Computed values

Calculations on CaCo3B2 (P6/mmm) with hybrid DFT (HSE06) yield a DOS near EF (about ±0.2 eV) of 0.145 states/eV per atom.
With DFT-PBEsol, we obtain for Co₄Si (I4/m) ([001] axis strained uniaxially by -1.5%) a V/N of 10.2 Å3/atom.
Calculations on PdCd2Au (Fmmm) with hybrid DFT (HSE06) (remark: doubtful: it relaxed to a cell whose proportions differ from the given one's by over 8%) yield a theoretical electronic band gap of 0.00 eV.
Calculations on Ag₂PbO₂ (C2/c) with OFR2 yield a V/N of 17.2 Å3/atom. Experiment gives it a volume of 17.34 Å³/atom (diffraction).